According to rev-vdW-DF2, Y5Si3 [P63/mcm] has an average DOS within approximately ±0.4 eV of the Fermi level of 0.660 states/eV per atom.

According to GGA-PBEsol, the (11-20) facet of rhombohedral TaSiC2 [R3m] (slab thickness = 8.0 Å) has a work function φ of 4.19 eV.

According to GGA-PBE, the (11-20) surface of MnSb [P63/mmc] (6.0 Å film) (remark: doubtful: it includes the strain energy of another functional's geometry) has an E_surf of 1.06 J m⁻².

At the LDA level, a 2D slab of rhombohedral MnTiSe3 [R3m] (2 ML) (remark: not the ground state) shows an average DOS within approximately ±0.2 eV of the Fermi level of 0.628 states/eV per atom, a DOS spin polarization near EF of 48.52 % and a largest atomic spin magnetic moment of 4.265 μB.

According to PBE+D3(BJ), the (100) facet of tetragonal In2Te5 [I4/m] (slab thickness = 12.0 Å) (remark: doubtful: it includes the strain energy of another functional's geometry) has an E_surf of 0.44 J m⁻².

At the r²SCAN level, substitutional manganese on the aluminum site (site 2 of 2) in trigonal ordered Ga0.5Al0.5N [P3m1] (biaxial ε∥ = +2% on (0001), 25% Mn) shows a net spin magnetisation per cell of 4 μB and a largest atomic spin magnetic moment of 3.333 μB.

At the r²SCAN level, the (110) facet of cubic VNiSi [F-43m] (slab thickness = 3.9 Å) (remark: doubtful: it includes the strain energy of another functional's geometry) shows an E_surf of 2.13 J m⁻².

Experimentally, Hf0.5Ti0.5O2 (orthorhombic, Pbcn) has an optical gap of 3.42 eV (film, annealed, indirect allowed transition, XPS Hf:Ti 0.38:0.62, optical absorption). According to GGA-PBE, orthorhombic ordered Hf0.5Ti0.5O2 [Pmc2_1] has a calculated band gap of 2.81 eV.

According to PET-OMAD-S (machine-learned potential), orthorhombic AlIn2GaTe4 [I222] has a heat of formation of -0.16 eV/atom.

Measurements on Mg3P2O8 (P21/c) find a volume of 12.18 Å³/atom (diffraction). At the GGA-PBEsol level, rhombohedral Mg3P2O8 [R-3m] shows a volume of 9.7 Å³/atom.

According to PET-OMat-S (machine-learned potential), L21-TiNi2Al has a heat of formation of -0.63 eV/atom.

At the PBE+D3(BJ) level, substitutional chlorine on the sulfur site in rhombohedral Ga4TeSe2S [R3m] (site fraction 1/4) shows a cell length a of 3.847 Å, a c of 47.40 Å, an average nearest-neighbor distance at the 3-coordinate dopant site of 2.678 Å and a relative change in volume per atom of 0.933 %.